DFT-PBEsol predicts that AuPt5 in P-62m has a ρ_calc of 21.03 g/cm3, a mean nearest-neighbour (NN) spacing of 2.742 Å, an a-axis length of 4.776 Å, a c of 4.686 Å and an average distance from the Au site to its 12 nearest neighbors of 2.805 Å.
DFT-r2SCAN gives Cd3HgS2Te2 in P3m1 a ρ_calc of 5.880 g/cm3, a mean nearest-neighbour (NN) spacing of 2.632 Å, an a-axis length of 4.401 Å, a c of 14.43 Å and an average distance from the Cd site to its 4 nearest neighbors of 2.696 Å.
As measured, GaNi2Ti (Fm-3m) has a = 5.88 Å (diffraction). DFT-PBEsol predicts that Heusler GaNi2Ti has a ρ_calc of 7.963 g/cm3, a mean nearest-neighbour (NN) spacing of 2.515 Å, an a-axis length of 5.809 Å and an average distance from the Ti site to its 8 nearest neighbors of 2.515 Å.
r2SCAN+D3(BJ) predicts that AuCuF4 in C2/m has a ρ_calc of 6.985 g/cm3.
DFT-r2SCAN predicts that ZnPd2Cu in Fm-3m (+0.8% biaxial strain in the (110) plane) has a ρ_calc of 10.41 g/cm3, a mean nearest-neighbour (NN) spacing of 2.593 Å, a smallest first-neighbour distance of copper of 2.594 Å, a first-shell Cu bond distance (max.) of 2.618 Å and a (110) out-of-plane strain of -0.668 %.
DFT-r2SCAN gives MgAgCuIn in F-43m a ρ_calc of 7.471 g/cm3, a mean nearest-neighbour (NN) spacing of 2.820 Å, an a-axis length of 6.512 Å and an average distance from the Mg site to its 8 nearest neighbors of 2.820 Å.
DFT-PBEsol gives CoNi3Pd2 in P2/m a ρ_calc of 10.38 g/cm3, a mean nearest-neighbour (NN) spacing of 2.487 Å, an a-axis length of 4.393 Å, a unit-cell edge length b of 2.600 Å, a c of 6.278 Å and a cell angle beta (conventional cell) of 92.69 °.
DFT-PBEsol gives Co5Mo in Cmmm a ρ_calc of 9.922 g/cm3, a mean nearest-neighbour (NN) spacing of 2.450 Å, an a-axis length of 3.525 Å, a unit-cell edge length b of 10.54 Å, a c of 3.519 Å and an average distance from the Co site to its 12 nearest neighbors of 2.485 Å.
DFT-PBEsol predicts that SnK2GeBr6 in R3 has a ρ_calc of 3.687 g/cm3, a mean nearest-neighbour (NN) spacing of 2.887 Å, an a-axis length of 7.758 Å, a c of 19.41 Å and an average distance from the K site to its 6 nearest neighbors of 3.350 Å.
DFT-r2SCAN predicts that WRh2Al3 in P4/mmm has a ρ_calc of 9.399 g/cm3, a mean nearest-neighbour (NN) spacing of 2.590 Å, an a-axis length of 2.932 Å, a c of 9.673 Å and an average distance from the W site to its 12 nearest neighbors of 2.821 Å.
DFT-HSE06 predicts that PbCl3 in Fm-3m has a ρ_calc of 3.349 g/cm3, a mean nearest-neighbour (NN) spacing of 2.577 Å, an a-axis length of 10.75 Å and a mean nearest-neighbour distance of Cl of 2.540 Å.
DFT-PBEsol gives InPdAu2 in I4/mmm a ρ_calc of 14.95 g/cm3, a mean nearest-neighbour (NN) spacing of 2.801 Å, an a-axis length of 3.961 Å, a c of 8.713 Å and an average distance from the Pd site to its 12 nearest neighbors of 2.896 Å.
DFT-r2SCAN gives Mg5CaGe2O2 in Imm2 a ρ_calc of 3.543 g/cm3, a mean nearest-neighbour (NN) spacing of 2.268 Å, an a-axis length of 6.026 Å, a unit-cell edge length b of 8.699 Å, a c of 6.059 Å and a mean interatomic distance between calcium and its 2 nearest neighbouring atoms of 2.300 Å.
DFT-r2SCAN predicts that Ag2RhBa in R3m has a ρ_calc of 7.367 g/cm3, an a-axis length of 4.699 Å and an average distance from the Ag site to its 6 nearest neighbors of 2.756 Å.
DFT-r2SCAN predicts that NiIrTa in Imm2 has a ρ_calc of 16.79 g/cm3, a mean nearest-neighbour (NN) spacing of 2.664 Å, an a-axis length of 2.959 Å, a unit-cell edge length b of 3.512 Å, a c of 8.219 Å and an average distance from the Ni site to its 12 nearest neighbors of 2.731 Å.
Experimentally, Ba2Sb (I4/mmm) has a density of 5.23 g/cm³ (La2Sb type, X-ray diffraction) and a = 5.22, c = 18.46 Å (La2Sb type, X-ray diffraction). DFT-PBEsol gives Ba2Sb in I4/mmm a ρ_calc of 5.364 g/cm3, a mean nearest-neighbour (NN) spacing of 3.518 Å, an a-axis length of 5.114 Å, a c of 18.77 Å and an average distance from the Sb site to its 9 nearest neighbors of 3.633 Å.
DFT-HSE06 predicts that TaScSr2O6 in P4/mmm has a ρ_calc of 6.200 g/cm3, a mean nearest-neighbour (NN) spacing of 2.155 Å, an a-axis length of 5.739 Å, a c of 4.042 Å and an average distance from the Sr site to its 12 nearest neighbors of 2.867 Å.
DFT-r2SCAN gives Ba4Mg2PtAuSn4 in Imm2 a ρ_calc of 6.084 g/cm3, a mean nearest-neighbour (NN) spacing of 3.006 Å, an a-axis length of 4.822 Å, a unit-cell edge length b of 20.11 Å, a c of 8.244 Å and an average distance from the Pt site to its 3 nearest neighbors of 2.689 Å.
DFT-r2SCAN gives CdAsS2Br in C2/m a ρ_calc of 4.541 g/cm3, a mean nearest-neighbour (NN) spacing of 2.474 Å, an a-axis length of 13.07 Å, a unit-cell edge length b of 3.767 Å, a c of 9.850 Å and a cell angle beta (conventional cell) of 91.64 °.
DFT-r2SCAN gives Sc2O2ClI in P4mm a ρ_calc of 4.087 g/cm3, a mean nearest-neighbour (NN) spacing of 2.425 Å, an a-axis length of 3.654 Å, a c of 8.651 Å and an average distance from the Sc site to its 4 nearest neighbors of 2.091 Å.
DFT-r2SCAN predicts that MgPb2SSe2 in Imm2 has a ρ_calc of 6.793 g/cm3, a mean nearest-neighbour (NN) spacing of 2.834 Å, an a-axis length of 4.091 Å, a unit-cell edge length b of 5.957 Å, a c of 12.61 Å and an average distance from the Mg site to its 6 nearest neighbors of 2.810 Å.
DFT-r2SCAN gives ZnSr3O4 in Cmmm a ρ_calc of 5.211 g/cm3, a mean nearest-neighbour (NN) spacing of 2.372 Å, an a-axis length of 6.963 Å, a unit-cell edge length b of 10.47 Å, a c of 3.429 Å and an average distance from the Sr site to its 6 nearest neighbors of 2.532 Å.
DFT-r2SCAN gives PtN2 in Pa-3 (+1.5% uniaxial strain along [001]) a ρ_calc of 13.08 g/cm3, a mean nearest-neighbour (NN) spacing of 1.639 Å, a smallest first-neighbour distance of nitrogen of 1.417 Å, a first-shell N bond distance (max.) of 1.417 Å and an average transverse strain of -0.161 %.
DFT-r2SCAN gives Ga2In2NSb3 in P3m1 a ρ_calc of 5.661 g/cm3, a mean nearest-neighbour (NN) spacing of 2.516 Å, an a-axis length of 4.233 Å, a c of 14.14 Å and an average distance from the N site to its 4 nearest neighbors of 2.389 Å.
r2SCAN+rVV10 predicts that SnCdGeO2Br2 in Cm has a ρ_calc of 5.437 g/cm3, a mean nearest-neighbour (NN) spacing of 2.264 Å, an a-axis length of 12.49 Å, a unit-cell edge length b of 3.671 Å, a c of 8.196 Å and a cell angle beta (conventional cell) of 126.3 °.
In experiments on BiK3 (P63/mmc), the density is 2.98 g/cm³ and a = 6.18, c = 10.93 Å (Na3As type). DFT-PBEsol gives hexagonal BiK3 in P63/mmc a ρ_calc of 3.070 g/cm3, a mean nearest-neighbour (NN) spacing of 3.569 Å, an a-axis length of 6.122 Å, a c of 10.88 Å and an average distance from the Bi site to its 11 nearest neighbors of 3.791 Å.
DFT-HSE06 gives Rb2SeF6 in Fm-3m a ρ_calc of 3.553 g/cm3, a mean nearest-neighbour (NN) spacing of 2.197 Å, an a-axis length of 8.795 Å and an average F-site bond length (first coordination sphere) of 1.933 Å.
DFT-r2SCAN predicts that GaCd2AgO4 in Pmn21 has a ρ_calc of 6.493 g/cm3, a mean nearest-neighbour (NN) spacing of 1.987 Å, an a-axis length of 7.274 Å, a unit-cell edge length b of 5.845 Å, a c of 5.611 Å and an average distance from the O site to its 4 nearest neighbors of 2.153 Å.
In the lab, NiS2 (Pa-3) shows a density of 4.45 g/cm³ (vaesite, calculated from X-ray cell) and a = 5.687 Å. DFT-r2SCAN gives pyrite-type NiS2 in Pa-3 a ρ_calc of 4.663 g/cm3, a mean nearest-neighbour (NN) spacing of 2.157 Å, an a-axis length of 5.593 Å and an average distance from the Ni site to its 6 nearest neighbors of 2.357 Å.
Experimentally, Fe2NiGa (F-43m) has a = 5.776 Å (inverse Heusler, Hg2CuTi type, XRD refinement). DFT-r2SCAN predicts that Fe2NiGa in F-43m has a ρ_calc of 8.519 g/cm3, a mean nearest-neighbour (NN) spacing of 2.477 Å, an a-axis length of 5.721 Å and an average distance from the Ga site to its 8 nearest neighbors of 2.477 Å.
DFT-r2SCAN predicts that AlNi2Mg in P4/mmm has a ρ_calc of 5.499 g/cm3, a mean nearest-neighbour (NN) spacing of 2.504 Å, an a-axis length of 2.860 Å, a c of 6.226 Å and an average distance from the Ni site to its 13 nearest neighbors of 2.666 Å.
DFT-r2SCAN gives B5PAsSb3 in R3m a ρ_calc of 5.481 g/cm3, a mean nearest-neighbour (NN) spacing of 2.113 Å, an a-axis length of 3.556 Å, a c of 43.60 Å and an average distance from the B site to its 4 nearest neighbors of 2.180 Å.